* strontium zirconium tin oxide Sr2ZrSnO6 in I4/m: HSE06@PBE calculated band gap 6.04 eV
* HfTa2N3 in P-3m1: AM05 volume 10.7 Å³/atom
* yttrium lutetium aluminum oxide YLuAl2O6 in P-3m1, -1.6% (0001) biaxial strain: GGA-PBE (remark: doubtful) electron effective mass 0.39 m_e
* Ge6 Se1 Te5 in Cm, -2% (001) biaxial strain: SCAN volume 26.0 Å³/atom
* scandium gallium aluminum oxide ScGa2AlO6 in R-3, R-3 ordering, 0% unlike pairs: DFT-LDA (remark: doubtful: it includes the strain energy of another functional's geometry) formation energy -2.87 eV/atom
* AuAg3In in R3m, -0.75% biaxial strain in the (0001) plane: rSCAN calculated band gap 0.00 eV
* L12 TaIr3: vdW-DF-C09 density of states within about 0.2 eV of the Fermi level 0.367 states/eV per atom, mean Fermi velocity 6.132 10⁵ m/s
* YGaO3 in P63/mmc: r2SCAN meta-GGA calculated band gap 3.22 eV
* rhombohedral KNbO3 in R3m, -1.6% uniaxial strain along [11-20]: GGA-PBE (remark: without LO-TO splitting) highest zone-center phonon 614 cm-1 [experiment: unstrained KNbO3 (R3m): highest zone-centre phonon 600 cm⁻¹ (A1(TO) frequency)]
* Au in Fm-3m: MS2 bulk modulus 178 GPa [experiment: bulk modulus 166 GPa (fcc)]
* A-La2O3: GGA-PBEsol (remark: without LO-TO splitting) highest zone-center phonon 439 cm-1 [experiment: highest zone-centre phonon 408 cm⁻¹ (single crystal, Raman spectroscopy)]
* lanthanum ruthenium aluminum oxide La2RuAlO6 in P4/mmm: r2SCAN meta-GGA formation energy -2.92 eV/atom
* strontium iron iridium oxide Sr6FeIr2O12 in C2/m: PBE+U magnetic moment 0.38 μB/atom
* F14 Ge1 Si1 Tl6 in Cmmm: r2SCAN meta-GGA lattice constant a 11.16 Å, lattice constant b 11.17 Å, lattice constant c 5.907 Å, density 7.184 g/cm³, mean distance to the nearest neighbour 2.144 Å, shortest distance from Si to its first shell of neighbours 1.700 Å
* intermetallic LaAl2 in Fd-3m, at the lattice parameters of ScAl2: GGA-PBEsol density of states within about 0.2 eV of the Fermi level 0.574 states/eV per atom
* C1 N3 Nb2 Ta2 in I4/mmm, -1.5% (001) biaxial strain: r2SCAN meta-GGA strain normal to the (001) plane 0.612 %
* In1 Sb1 Se3 in R3m, -0.75% (0001) biaxial strain: DFT-LDA (remark: doubtful: the gap is so narrow that the bands may be inverted) electron effective mass 0.21 m_e
* LiMg2Hg in Fm-3m: r²SCAN+D3(BJ) volume 18.7 Å³/atom
* zirconium titanium vanadium silicide ZrTiV4Si12 in P2, applied [100]–[010] shear of +2.25%: TPSS density of states within about 0.4 eV of the Fermi level 0.358 states/eV per atom
* Ge2 Hf1 O8 Zr1 in C2/m, at the lattice parameters of HfZrTi2O8: GGA-PBEsol hole mass (harmonic mean over directions) 1.028 m_e
* tin selenide SnSe2, 2D sheet: GGA-PBEsol lowest optical phonon at the zone centre (negative if imaginary) 110.2 cm⁻¹
* ordered Sc0.5Al0.5N in C2/m, +2% (001) biaxial strain: GGA-PBEsol calculated smallest direct gap 1.470 eV
* yttrium gallium aluminum nitride YGaAl2N4 in P-42m: GW (G0W0@PBE) calculated smallest direct gap 3.714 eV
* ZrSSe, sheet: HSE06@PBE calculated smallest direct gap 2.316 eV
* bismuth titanium aluminum oxide Bi3TiAl2O9 in P4/mmm: DFT-LDA (remark: doubtful: it includes the strain energy of another functional's geometry) formation energy -2.24 eV/atom
* YTaO4 in P21, +2.25% shear strain between [001] and [010]: PBE0@PBE calculated smallest direct gap 5.940 eV [experiment: unstrained YTaO4 (C2/c): band gap 5.0 eV (transmittance)]
* CrTiZrN3 in Imm2: GGA-PBE volume 10.3 Å³/atom
* Cd1 Mg1 S1 Se1 in P3m1: GGA-PBEsol formation energy -0.93 eV/atom
* Bi1 Ge2 Sb1 Se5 in R3m, +1% (0001) biaxial strain: HSE06 hybrid DFT (remark: doubtful: the gap is so narrow that the bands may be crossed or inverted) calculated smallest direct gap 0.180 eV
* potassium silver fluoride K2AgF4 in I4/mmm, +0.75% (110) biaxial strain: r2SCAN meta-GGA lattice constant a 4.252 Å, lattice constant c 13.55 Å, density 3.552 g/cm³, mean distance to the nearest neighbour 2.285 Å, shortest distance from F to its first shell of neighbours 2.126 Å, longest distance from F to its first shell of neighbours 2.249 Å
* intermetallic Mo4CoNi in R-3m: DFT-LDA density of states within about 0.2 eV of the Fermi level 1.283 states/eV per atom
* As1 In3 O6 in R3: HSE06@PBE calculated smallest direct gap 3.222 eV